First-principles data

Q: What does r2SCAN+rVV10 give for RuC4O4F6 (space group P-1)?
A: The minimum C–O interatomic distance is 1.24 Å, the minimum C–F interatomic distance is 1.32 Å and the minimum Ru–O interatomic distance is 2.05 Å.

Q: What does r2SCAN with spin–orbit coupling give for mobile electrons in Ca(SCN)2·2H2O (space group Pnma)?
A: The Seebeck coefficient (1e+18 cm⁻³ doping, 600 K) is -755 μV/K, the Seebeck coefficient (1e+19 cm⁻³ doping, 600 K) is -557 μV/K, the Seebeck coefficient (1e+20 cm⁻³ doping, 600 K) is -360 μV/K and the Seebeck coefficient (1e+21 cm⁻³ doping, 600 K) is -173 μV/K.

Q: What does HSE06 with spin–orbit coupling give for half-Heusler NbRhSn?
A: The undoped thermopower S at 900 K with relaxation time inversely proportional to the DOS is -675 μV/K.

Task: estimate the HSE06 with spin–orbit coupling result for mobile electrons in lanthanum palladium scandium selenide LaPdScSe3 (space group P21/m).
Answer: Seebeck coefficient (1e+18 cm⁻³ doping, 600 K) -91 μV/K, Seebeck coefficient (1e+19 cm⁻³ doping, 600 K) -226 μV/K and Seebeck coefficient (1e+20 cm⁻³ doping, 600 K) -132 μV/K

Q: What does r2SCAN with spin–orbit coupling give for hole-type charge carriers in HgCd2SeS2 (space group Cmc21) (remark: The undoped crystal's own electrons and holes change the coefficient by 10 μV/K or more up to 10¹⁸ per cm³ at 900 K, and the second set's often at heavier doping and lower temperature too. Those values hang on the gap, and on giving electrons and holes the same relaxation time. r2SCAN usually makes a gap too narrow. HSE06 gives these bands a gap of 1.34 eV)?
A: The Seebeck coefficient (1e+18 cm⁻³ doping, 300 K) is 535 μV/K, the Seebeck coefficient (1e+19 cm⁻³ doping, 300 K) is 340 μV/K, the Seebeck coefficient (1e+20 cm⁻³ doping, 300 K) is 164 μV/K and the Seebeck coefficient (1e+21 cm⁻³ doping, 300 K) is 62 μV/K.

Task: estimate the r²SCAN result for CaGeF6 (space group R-3).
Answer: minimum Ge–F interatomic distance 1.80 Å and minimum Ca–F interatomic distance 2.26 Å

Task: estimate the r2SCAN+rVV10 result for CdMoTeO6 (space group P-421m).
Answer: cell volume per atom 13.8 Å³ per atom
Experiment gives it a volume of 14.05 Å³/atom (diffraction).

Q: What does r2SCAN+rVV10 give for Sr4BiSbO (space group I4mm)?
A: The √⟨u_c²⟩ of O at 298 K is 0.154 Å and the rms displacement of O perpendicular to c at 298 K is 0.086 Å.